DFT results

With optB88-vdW, we obtain for Ru4Ge3Si (R3) (+1% biaxial strain in the (11-20) plane) (remark: doubtful: the gap is so narrow that the bands may be crossed or inverted) a computed direct band gap of 0.221 eV.
With r²SCAN, we obtain for spinel-type Li2MoO4 a computed direct band gap of 4.291 eV.
Calculations on tetragonal Ca1 Hf1 O2 S1 (P4/mmm) (at 3 gigapascals) with LDA yield a computed direct band gap of 2.482 eV.
In experiments on Ag1 Ga1 Te2 (I-42d), the band gap is 1.32 eV (chalcopyrite, 298 K, direct). With HSE06@PBE, we obtain for tetragonal Ag1 Ga1 Te2 (I-42d) a computed direct band gap of 1.078 eV.
With HSE06@PBE, we obtain for rhombohedral Hf2 N4 Zr1 (R3m) a computed direct band gap of 2.091 eV.
With GGA-PBEsol, we obtain for tetragonal ZrOS (-1% uniaxial strain parallel to [110]) a computed direct band gap of 0.557 eV.
With GGA-PBE, we obtain for rhombohedral Al2 N7 Sc4 Y1 (R3m) (at 4 gigapascals) (remark: doubtful: the gap is so narrow that the bands may be crossed or inverted) a computed direct band gap of 0.991 eV.
Experimentally, unstrained InP (sphalerite, F-43m) has a band gap of 1.35 eV (at Γ). Calculations on zinc-blende InP (F-43m) (+2% biaxial strain in the (001) plane) with PBE0@PBE yield a computed direct band gap of 1.766 eV.
With GW (G0W0@PBE), we obtain for Sc2InGaO6 (R3) (+1.5% biaxial strain in the (0001) plane) a computed direct band gap of 4.302 eV.
With GGA-PBE, we obtain for monoclinic ordered Sc0.75In0.25N (C2/m) ((001) biaxial strain, ε = +1.5%) a computed direct band gap of 1.399 eV.
Calculations on SnGe3Si2N8 (Pm) (+2% biaxial strain in the (001) plane) with HSE06@PBE yield a computed direct band gap of 3.470 eV.
With GGA-PBEsol, we obtain for an atomically thin sheet of Ga1 Sb3 Se4 Te2 (both in-plane lattice constants changed by -0.5%) a computed direct band gap of 0.599 eV.
Calculations on hexagonal ordered Mg0.5Hg0.5Se (P-6m2) with PBE+D3(BJ) yield a computed direct band gap of 0.255 eV.
Calculations on tetragonal I6 Li1 Na1 O16 (P-4) ((100) biaxial strain, ε = +1.6%) with r²SCAN+D3(BJ)-ATM (remark: doubtful: the cells may differ in a second way, such as a distortion that only some of them made, so their differences needn't come from the stated change) yield a computed direct band gap of 3.487 eV.
With HSE06@PBE, we obtain for Ga6AlP2As5 (Cm) (+0.5% uniaxial strain along [100]) (remark: doubtful: the k-mesh, or the interpolation on it, may be too coarse) a computed direct band gap of 1.456 eV.
Calculations on ScTaO4 (I-4m2) with AM05 yield a computed direct band gap of 2.939 eV.
Calculations on rhombohedral Ni1 O2 (R-3m) with LDA yield a computed direct band gap of 1.036 eV.
With r²SCAN, we obtain for monoclinic C1 O8 Si3 (C2) a computed direct band gap of 6.628 eV.
As measured, CsBr (Pm-3m) has a band gap of 7.3 eV. Calculations on CsCl-type CsBr (Pm-3m) with LDA yield a computed direct band gap of 4.257 eV.
As measured, unstrained Se (P3221) has a smallest direct gap of 1.95 eV (at an unstated temperature). Calculations on trigonal Se (P3_221) ((0001) biaxial strain, ε∥ = +1.6%, ε⊥ = 0) with optB88-vdW yield a computed direct band gap of 0.719 eV.
With r²SCAN, we obtain for tetragonal Al2 O6 Sn1 Sr1 (I-42m) a computed direct band gap of 1.438 eV.
With LAK, we obtain for orthorhombic Ge1 O8 Si2 Sn1 (Immm) (+1% uniaxial strain parallel to [100]) a computed direct band gap of 3.359 eV.
Calculations on rhombohedral Ag1 La1 Se1 Te1 (R3m) with HSE06@PBE (remark: doubtful: the cell's symmetry or starting geometry may have kept it from a lower structure) yield a computed direct band gap of 2.554 eV.
With PBE0, we obtain for Ba2SrTi3O9 (Pmm2) (+1% uniaxial strain along [010]) a computed direct band gap of 4.503 eV.